{"compound": "rutile germanium oxide(100) surface", "space_group": "P42/mnm, No. 136", "system": "6.6 Å slab", "method": "DFT-HSE06", "computed VBM–CBM gap [eV]": 3.93, "experimental value": "bulk GeO2 (rutile, P42/mnm): band gap 4.6 eV (single crystal, spectroscopic ellipsometry)"}
{"compound": "HfRe2", "space_group": "P63/mmc, No. 194", "system": "neutral vacancy on the rhenium sublattice (site 1 of 2), 36-site supercell, μ_Re at the Re-rich limit", "method": "DFT-PBEsol", "formation enthalpy [eV]": 3.31}
{"compound": "PbCdTe2(10-10) surface", "space_group": "R-3m, No. 166", "system": "3.9 Å slab", "method": "DFT-r2SCAN", "VBM depth below vacuum [eV]": 4.35}
{"compound": "NaMgAs", "space_group": "P4/nmm, No. 129", "system": "ε_biaxial = -2.4%, strain plane (001)", "method": "DFT-PBE", "a-axis length [Å]": 4.313, "c [Å]": 7.281, "experimental value": "unstrained NaMgAs (P4/nmm): a = 4.417, c = 7.13 Å (diffraction)"}
{"compound": "2H-zinc(II) sulfide(10-10) surface", "system": "13.1 Å slab", "method": "DFT-r2SCAN", "VBM depth below vacuum [eV]": 6.22, "experimental value": "ZnS (phase not stated): ionisation energy 7.5 eV"}
{"compound": "Cs2Cd2I5Br", "space_group": "I4/mmm, No. 139", "method": "DFT-PBEsol", "V/N [A^3/atom]": 39.6}
{"compound": "Cd3Se2S(100) surface", "space_group": "Imm2, No. 44", "system": "6.5 Å slab", "method": "PET-MAD-S 1.6 (machine-learned potential)", "surface energy γ [J/m2]": 0.43}
{"compound": "gamma-titanium monoaluminide(110) surface", "system": "16.0 Å slab", "method": "DFT-PBE", "density of states within about 0.2 eV of the Fermi energy [states/eV per atom]": 0.997}
{"compound": "wurtzite indium(III) phosphide(10-10) surface", "space_group": "P63mc, No. 186", "system": "14.3 Å slab", "method": "DFT-PBE", "VBM depth below vacuum [eV]": 5.08, "experimental value": "InP (phase not stated): ionisation energy 5.69 eV (photothreshold)"}
{"compound": "Ni2GaSb(100) surface", "space_group": "Pmn21, No. 31", "system": "3.7 Å slab", "method": "DFT-PBEsol", "surface energy γ [J/m2]": 1.23}
{"compound": "nickel dibromide (NiBr2)", "system": "tellurium replacing bromine in a sheet, on 1 of 24 sublattice sites", "method": "DFT (LDA)", "total spin magnetic moment of the cell [μ_B]": 23, "maximum atom-resolved spin moment [μ_B]": 1.305}
{"compound": "MnP-type platinum monosilicide", "system": "neutral vacancy on the platinum sublattice, 32-site supercell, μ_Pt at the Pt-rich limit", "method": "PET-MAD-S 1.6 (machine-learned potential)", "formation enthalpy [eV]": 2.00}
{"compound": "w-boron nitride(10-10) surface", "system": "6.6 Å slab", "method": "DFT (LDA)", "remark": "doubtful: it includes the strain energy of another functional's geometry", "surface energy γ [J/m2]": 0.68}
{"compound": "barium dihydride (BaH2)", "space_group": "Pnma, No. 62", "system": "(010) surface, 8.2 Å slab", "method": "optB88-vdW", "remark": "doubtful: it includes the strain energy of another functional's geometry", "surface energy γ [J/m2]": 0.64}
{"compound": "SnGeSb4Te8", "space_group": "Cm", "system": "sheet, 1 layer", "method": "HSE06@PBE", "computed minimum direct energy gap [eV]": 0.620}
{"compound": "gallium orthophosphate (GaPO4)", "space_group": "I-4, No. 82", "system": "(100) surface, 4.9 Å slab", "method": "DFT-r2SCAN", "CBM depth below vacuum [eV]": 4.98}
{"compound": "YLu3O3S3", "space_group": "Pm, No. 6", "method": "DFT-PBEsol", "D_calc [g/cm3]": 7.068, "mean nearest-neighbor separation [Å]": 2.326, "a-axis length [Å]": 6.396, "unit-cell edge length b [Å]": 3.708, "c [Å]": 7.533, "cell angle beta (conventional cell) [deg]": 94.60}
{"compound": "Bi3SbSe6", "system": "neutral vacancy on the selenium sublattice (site 2 of 6) in a sheet, 20-atom simulation cell", "method": "TPSS", "remark": "doubtful", "CBM depth below vacuum [eV]": 4.61}
{"compound": "Pb3Sn2S5(010) surface", "space_group": "C2/m, No. 12", "system": "5.8 Å slab", "method": "DFT (LDA)", "CBM depth below vacuum [eV]": 3.24}
{"compound": "SiO2", "space_group": "P1", "system": "neutral H interstitial, 24-atom cell", "method": "DFT (LDA)", "total spin magnetic moment of the cell [μ_B]": 1, "maximum atom-resolved spin moment [μ_B]": 0.920}
{"compound": "SnSi5Ge5C", "space_group": "Pm, No. 6", "system": "antimony replacing silicon (site 1 of 5), on 1 of 10 sublattice sites", "method": "PET-OMAD-S (machine-learned potential)", "substitution energy [eV]": -0.09}
{"compound": "MgCd4HgS6", "space_group": "Cm, No. 8", "method": "DFT-r2SCAN", "reciprocal of the direction-averaged inverse hole effective mass [mₑ]": 0.447}
{"compound": "CsTlP2S6", "space_group": "Imm2", "system": "(100) surface, 10.6 Å film", "method": "DFT-PBE", "CBM depth below vacuum [eV]": 3.94}
{"compound": "Sc4SSe3Te2", "system": "2D slab", "method": "DFT-HSE06", "computed largest E_g near the Fermi energy [eV]": 1.180, "computed highest occupied to lowest unoccupied eigenvalue gap [eV]": 1.180}
{"compound": "L10 iron platinum(110) surface", "system": "7.6 Å slab", "method": "DFT-PBEsol", "surface energy γ [J/m2]": 2.60}
{"compound": "Ga8Se7S", "space_group": "Cm", "system": "sheet, 2 layers", "method": "PBE+D3(BJ)", "remark": "doubtful", "cleaving energy [J/m2]": 0.33}
{"compound": "antimony tritelluride (Sb2Te3)", "space_group": "Pnma, No. 62", "system": "2D slab, 2 monolayers", "method": "r2SCAN+D3(BJ)", "VBM depth below vacuum [eV]": 4.70}
{"compound": "ThCu2", "system": "(10-11)-cut slab, thickness ≈ 10 Å, Al substituted for the outermost Cu", "method": "r2SCAN+SOC", "density of states within about 0.2 eV of the Fermi energy [states/eV per atom]": 0.630}
{"compound": "Mg3Cd5Se2Te6", "space_group": "Cm, No. 8", "system": "antimony replacing tellurium (site 6 of 6), on 1 of 18 sublattice sites", "method": "PET-OMat-S (machine-learned potential)", "substitution energy [eV]": 1.57}
{"compound": "TiRuO4", "space_group": "Cmmm", "system": "(010) surface, 10.0 Å film", "method": "revPBE", "total magnetic moment per atom [μB/atom]": 0.24}
{"compound": "ZrSiC2(11-20) surface", "space_group": "R3m, No. 160", "system": "8.2 Å slab", "method": "PET-MAD-S 1.6 (machine-learned potential)", "surface energy γ [J/m2]": 1.30}
{"compound": "wurtzite cadmium(II) sulfide(11-20) surface", "space_group": "P63mc, No. 186", "system": "8.2 Å slab", "method": "DFT-r2SCAN", "remark": "doubtful: it includes the strain energy of another functional's geometry", "surface energy γ [J/m2]": 0.42}